Computed values

LiBiO3 (space group R-3), keeping the LiNbO3 lattice
functional: SevenNet-0+D3(BJ) (machine-learned potential)
remark: without LO-TO splitting
maximum zone-center phonon frequency (no LO-TO splitting): 612 cm-1

HfSnO4 (space group Cmmm), +1% uniaxial deformation along [001], cell otherwise fixed
functional: DFT-PBE
remark: without LO-TO splitting
maximum zone-center phonon frequency (no LO-TO splitting): 728 cm-1

Hf2SiN4 (space group I-42d)
functional: PET-OMAD-S+D3(BJ) (machine-learned potential)
remark: without LO-TO splitting
maximum zone-center phonon frequency (no LO-TO splitting): 857 cm-1

RuCo3Si8 (space group Cmmm)
functional: GFN1-xTB (tight binding)
remark: without LO-TO splitting
maximum zone-center phonon frequency (no LO-TO splitting): 408 cm-1

SrAl2ZrO6 (space group R32)
functional: SevenNet-0 (machine-learned potential)
remark: without LO-TO splitting
maximum zone-center phonon frequency (no LO-TO splitting): 782 cm-1

NbNiSi (space group F-43m), at 6 GPa
functional: revPBE
remark: without LO-TO splitting
maximum zone-center phonon frequency (no LO-TO splitting): 314 cm-1

WC-type NbN, (0001)-plane biaxial strain: +1.5%
functional: SevenNet-0 (machine-learned potential)
remark: without LO-TO splitting
maximum zone-center phonon frequency (no LO-TO splitting): 561 cm-1

ZnTe (space group F-43m), +2% biaxial strain in the (001) plane
functional: MACE-MPA-0 (machine-learned potential)
remark: without LO-TO splitting
maximum zone-center phonon frequency (no LO-TO splitting): 162 cm-1
measured: unstrained ZnTe (F-43m): highest zone-centre phonon = 176.8 cm⁻¹ (inelastic neutron scattering at room temperature)

SnSrZr2O6 (space group Amm2)
functional: MACE-MPA-0 (machine-learned potential)
remark: without LO-TO splitting
maximum zone-center phonon frequency (no LO-TO splitting): 726 cm-1

ordered Cd0.5Zn0.5Cl2, atomically thin sheet
functional: DFT (LDA)
remark: without LO-TO splitting
maximum zone-center phonon frequency (no LO-TO splitting): 266 cm-1

TiSi3C4 (space group P3m1)
functional: PET-OMAD-S (machine-learned potential)
remark: without LO-TO splitting
maximum zone-center phonon frequency (no LO-TO splitting): 855 cm-1

Mo3S4Se2, sheet, +0.5% biaxial strain in its plane
functional: GFN1-xTB (tight binding)
remark: without LO-TO splitting
maximum zone-center phonon frequency (no LO-TO splitting): 387 cm-1

GeSiO4 (space group Cmmm)
functional: rigid-ion Morse (force field)
remark: without LO-TO splitting
maximum zone-center phonon frequency (no LO-TO splitting): 1003 cm-1

δ-Ni2Al3 (space group P-3m1)
functional: PET-OMat-S (machine-learned potential)
remark: without LO-TO splitting
maximum zone-center phonon frequency (no LO-TO splitting): 376 cm-1

TaWC2 (space group P4/mmm), (001)-plane biaxial strain: +1.5%
functional: DFT-r2SCAN
remark: without LO-TO splitting
maximum zone-center phonon frequency (no LO-TO splitting): 615 cm-1

SiZrCN (space group P4/mmm)
functional: DFT-PBEsol
remark: without LO-TO splitting
maximum zone-center phonon frequency (no LO-TO splitting): 608 cm-1

ordered Li3OCl0.5Br0.5 (space group P4/mmm), (001)-plane biaxial strain: +1%
functional: DFT-r2SCAN
remark: without LO-TO splitting
maximum zone-center phonon frequency (no LO-TO splitting): 579 cm-1

Nb4TiCN4 (space group R3m)
functional: PET-OMat-S (machine-learned potential)
remark: without LO-TO splitting
maximum zone-center phonon frequency (no LO-TO splitting): 653 cm-1

theta-CuGa2 (space group P4/mmm)
functional: DFT-PBEsol
remark: without LO-TO splitting
maximum zone-center phonon frequency (no LO-TO splitting): 244 cm-1

MgHgS2 (space group R3m), +3% biaxial strain in the (0001) plane
functional: PET-MAD-S 1.6 (machine-learned potential)
remark: without LO-TO splitting
maximum zone-center phonon frequency (no LO-TO splitting): 326 cm-1

GeSi2 (space group Imm2), +0.8% biaxial strain in the (001) plane
functional: GFN1-xTB (tight binding)
remark: without LO-TO splitting
maximum zone-center phonon frequency (no LO-TO splitting): 427 cm-1

trigonal Te, (11-20)-plane biaxial strain: -1.5%
functional: PBE+D3(BJ)
remark: without LO-TO splitting
maximum zone-center phonon frequency (no LO-TO splitting): 131 cm-1
measured: unstrained Te (trigonal, P3121): highest zone-centre phonon = 140 cm⁻¹ (300 K, Raman scattering)

HfTaB2 (space group P4/mmm)
functional: DFT-r2SCAN
remark: without LO-TO splitting
maximum zone-center phonon frequency (no LO-TO splitting): 643 cm-1

W2Pt (space group Fm-3m)
functional: EAM (force field)
remark: without LO-TO splitting
maximum zone-center phonon frequency (no LO-TO splitting): 168 cm-1